Simulation summary

crystal	symmetry	case	experimental value	functional	remark	result
MgZn2O3	Cmc21	-	MgZn2O3 (alloy, P63mc): band gap 3.99 eV (film, optical transmission)	DFT-HSE06	-	theoretical largest spacing between adjacent energy levels near the Fermi level 3.174 eV; theoretical HOMO-LUMO energy gap ΔEHL 3.174 eV
Nb2 S3 Se1	P3m1	point defect Fe(Nb) (next to 6 S), substituted fraction x = 1/8	-	optB88-vdW	doubtful	N(E) within ~0.4 eV of EF 0.476 states/eV per atom
barite-type KO4Cl (001)	-	t_film = 10.9 Å	-	DFT-PBE	doubtful: it includes the strain energy of another functional's geometry	surface formation energy 0.14 J/m2
Al1 Cu1	P-1	point defect V(Al)⁰ (next to 6 Al and 6 Cu), 30-atom host supercell	-	DFT-PBE	-	mean outward relaxation of the nearest neighbours around the defect -0.057 Å; maximum displacement of a host atom from its unrelaxed position 0.154 Å